Computed values

Crystal  Symmetry  Functional  Mean atomic volume [Å^3/atom]  measured
Cr2Fe3GaGe  #65  r²SCAN  13.1  -
CaLaH5  #123  r²SCAN  11.7  -
Y6Cu16Al7  Fm-3m  r²SCAN  15.9  -
Gd2SnI2  #164  r2SCAN+rVV10  36.0  -
CrB-type YSi  Cmcm  r²SCAN  21.7  -
Cs2Li2Pt3Ga4  P-3m1  PBE  26.1  -
Lu2O2ICl  P4mm  r2SCAN+rVV10  19.8  -
BaSbO2Br  #129  r2SCAN+rVV10  21.3  -
Pb2SCl2  P-3m1  r2SCAN+rVV10  28.6  -
LiTl2CoCl6  #225  r2SCAN+rVV10  22.1  -
distrontium cerate  #55  r²SCAN  16.3  -
CaMg2As2  P-3m1  r²SCAN  23.3  volume = 23.26 Å³/atom (diffraction)